Task: estimate the HSE06 result for Al<sub>4</sub>PtRh<sub>3</sub> (space group No. 47) (at 3 GPa) (remark: without LO-TO splitting).
Answer: highest-frequency Γ mode without LO–TO splitting 345 cm⁻¹

Task: estimate the PBEsol result for Zr4CuAg (space group P4/mmm) (remark: without LO-TO splitting).
Answer: highest-frequency Γ mode without LO–TO splitting 207 cm⁻¹

Task: estimate the r2SCAN result for MgCdSi2P4 (space group I-4) (+2.4% biaxial strain in the (001) plane) (remark: without LO-TO splitting).
Answer: highest-frequency Γ mode without LO–TO splitting 474 cm⁻¹

Q: What does r2SCAN+D4 give for InRaO<sub>6</sub>I (space group No. 149) (remark: without LO-TO splitting)?
A: The highest-frequency Γ mode without LO–TO splitting is 694 cm⁻¹.

Experiment gives unstrained BiVO4 (I41/amd) a highest zone-centre phonon of 858 cm⁻¹ (Raman).
Q: What does PBEsol give for tetragonal zircon BiVO4 (space group I41/amd) (+2.25% biaxial strain in the (001) plane) (remark: without LO-TO splitting)?
A: The highest-frequency Γ mode without LO–TO splitting is 844 cm⁻¹.

Task: estimate the r2SCAN result for MoGe (space group P4/nmm) (remark: without LO-TO splitting).
Answer: highest-frequency Γ mode without LO–TO splitting 250 cm⁻¹

Q: What does PET-MAD-S 1.6 (machine-learned potential) give for RbKCl2 (space group Fm-3m) (remark: without LO-TO splitting)?
A: The highest-frequency Γ mode without LO–TO splitting is 140 cm⁻¹.

Task: estimate the r2SCAN result for MgLiCsS<sub>2</sub> (space group No. 12) (remark: without LO-TO splitting).
Answer: highest-frequency Γ mode without LO–TO splitting 419 cm⁻¹

Q: What does PBEsol give for Hg<sub>8</sub>Se<sub>5</sub>Te<sub>3</sub> (space group No. 156) (remark: without LO-TO splitting)?
A: The highest-frequency Γ mode without LO–TO splitting is 171 cm⁻¹.

Task: estimate the WC result for SnMg<sub>3</sub>O (space group No. 221) (on the lattice of Mg3GeO) (remark: without LO-TO splitting).
Answer: highest-frequency Γ mode without LO–TO splitting 417 cm⁻¹

Q: What does PBE0 give for InZn<sub>2</sub>NO<sub>2</sub> (space group No. 36) (remark: without LO-TO splitting)?
A: The highest-frequency Γ mode without LO–TO splitting is 606 cm⁻¹.

Q: What does PET-MAD-S 1.6 (machine-learned potential) give for Ga5PAs4 (space group I-4m2) (remark: without LO-TO splitting)?
A: The highest-frequency Γ mode without LO–TO splitting is 349 cm⁻¹.

Q: What does PBEsol give for Sn<sub>2</sub>Ru<sub>2</sub>LaSc (space group No. 99) (remark: without LO-TO splitting)?
A: The highest-frequency Γ mode without LO–TO splitting is 223 cm⁻¹.

Q: What does PET-OMat-S (machine-learned potential) give for GaRe<sub>3</sub> (space group No. 225) (on the lattice of Mn3Ga) (remark: without LO-TO splitting)?
A: The highest-frequency Γ mode without LO–TO splitting is 300 cm⁻¹.

Task: estimate the MACE-MPA-0 (machine-learned potential) result for PtSnHf<sub>2</sub>S<sub>8</sub> (space group No. 12) (remark: without LO-TO splitting).
Answer: highest-frequency Γ mode without LO–TO splitting 323 cm⁻¹

Task: estimate the r2SCAN result for CsRbHCl (space group R3m) (remark: without LO-TO splitting).
Answer: highest-frequency Γ mode without LO–TO splitting 557 cm⁻¹